compound & space group & case & experiment & method & remark & result \\
\hline
Zr-V-Tc compound ZrVTc & #74 & - & - & r2SCAN & - & ρ 7.94 g/cm³; formation energy ΔE_cp relative to the most competing phases -6 meV per atom; E_coh 5.90 eV atom⁻¹; D(E_F) 0.60 per eV per atom \\
Ca-Pt compound CaPt3 & #221 & - & - & r2SCAN & - & shear modulus 63 GPa; modulus of elasticity 168 GPa \\
pseudobrookite-type cobalt dititanate & - & - & - & r²SCAN+rVV10 & - & ρ 4.32 g/cm³; formation energy ΔE_cp relative to the most competing phases 10 meV per atom; E_coh 6.47 eV atom⁻¹ \\
scheelite-type europium(II) molybdate & - & (112) slab & - & r²SCAN+U+rVV10 & - & workfunction 4.09 eV \\
Zr-V-Mo compound ZrVMo & #74 & (110) slab & - & r2SCAN & - & specific surface energy 2.51 J m⁻² \\
rubidium copper tantalum telluride (RbCu2TaTe4) & #40 & - & - & r²SCAN+rVV10 & - & total magnetic moment per atom 0.00 μ_B/atom \\
Pd-Zn compound Pd4Zn & #166 & - & - & r²SCAN+rVV10 & - & shear modulus 62 GPa; modulus of elasticity 167 GPa \\
SrHgSiSe4 & #40 & - & - & r2SCAN & - & E_f -1.01 eV atom⁻¹ \\
Cu2ZnSiTe2Se2 & #5 & cobalt replacing zinc & - & the study of a defect (r²SCAN, against HSE06's band edges) & - & E_f(defect) at E_F = (E_V + E_C)/2 for the most favorable chemical potentials 0.54 eV \\
yttrium bismuth selenide (YBiSe3) & #160 & - & - & HSE06+D3 & - & E_f -1.27 eV atom⁻¹ \\
Al10Ge2O19 & #1 & - & - & r2SCAN & - & ρ 3.37 g/cm³; formation energy ΔE_cp relative to the most competing phases 76 meV per atom; E_coh 6.10 eV atom⁻¹ \\
La-Pb compound La4Pb3 & #220 & - & formation enthalpy = -489.1 kJ/mol (300 K, direct isoperibol calorimetry) & PBEsol & - & E_f -0.63 eV atom⁻¹ \\
bismuth ruthenium vanadium oxide (Bi7Ru16VO48) & #162 & - & - & r2SCAN & - & maximum on-site magnetic moment 1.30 μB; μ_0M_s 0.00 T; Fermi-level spin polarization magnitude 0.00 % \\
LiCo3O6 & C2/m & - & - & r2SCAN & - & volume per atom 9.7 Å3/atom \\
lithium tin selenide (LiSn2Se3) & #71 & (103) slab & - & r²SCAN+rVV10 & - & specific surface energy 0.36 J m⁻² \\
CdGa10O16 & R3m & - & - & r2SCAN & - & calculated E_gap 2.50 eV \\
iron tungsten nitride (FeWN2) & #194 & (10-13) slab & - & r2SCAN & - & specific surface energy 2.43 J m⁻² \\
CaMg28ZnCr2O32 & #69 & - & - & HSE06 & - & calculated E_gap 2.59 eV \\
aluminum chromium tungsten oxide (Al7CrW12O48) & #1 & - & - & HSE06 & - & calculated E_g (direct) 5.03 eV \\
cadmium beryllium sulfide (Cd3BeS4) & #121 & - & - & r²SCAN+rVV10 & - & E_f -0.87 eV atom⁻¹ \\
Mo-Os-Be compound MoOsBe & #46 & - & - & r2SCAN & 52% if the elements aren't told apart & area fraction of the dominant facet family in the Wulff shape 27 % \\
samarium bismuth oxide (SmBi3O6) & #206 & - & - & r2SCAN & - & ρ 8.58 g/cm³; formation energy ΔE_cp relative to the most competing phases 78 meV per atom \\
BaTi4O9 & Pmmn & (001) surface & - & r²SCAN+U & - & ionization potential 7.36 eV \\
LaYSiO4(CN2) & P21/c & - & - & r2SCAN & - & ρ 4.71 g/cm³; formation energy ΔE_cp relative to the most competing phases 29 meV per atom; E_coh 6.71 eV atom⁻¹ \\
thortveitite-type Mn2P2O7 & C2/m & - & - & r²SCAN+U & - & maximum on-site magnetic moment 4.26 μB; μ_0M_s 0.00 T; energy of the lowest non-ferromagnetic order relative to the ferromagnetic state -2 meV per magnetic atom \\
Co-Ni compound CoNi & #51 & - & - & r2SCAN & - & ρ 9.19 g/cm³; formation energy ΔE_cp relative to the most competing phases -9 meV per atom; E_coh 4.71 eV atom⁻¹; D(E_F) 0.55 per eV per atom \\
hafnium manganese antimonide (Hf5MnSb2) & #140 & - & - & r2SCAN & - & E_f -0.45 eV atom⁻¹ \\
ScHf3N4 & Pm-3m & - & - & PBEsol & - & total magnetic moment per atom 0.00 μ_B/atom \\
Zn2SiTe4 & I-4 & - & - & HSE06 & - & calculated E_gap 1.61 eV \\
Ba24Ge7MoO40 & #119 & - & - & r²SCANh & the magnetic order is undecided & total magnetic moment per atom 0.03 μ_B/atom \\
Ti-Nb-Mo compound TiNb2Mo & #216 & - & - & r2SCAN & - & volume per atom 16.9 Å3/atom \\
Ta2MoC3 & Immm & - & - & r2SCAN & - & shear modulus 204 GPa; modulus of elasticity 511 GPa \\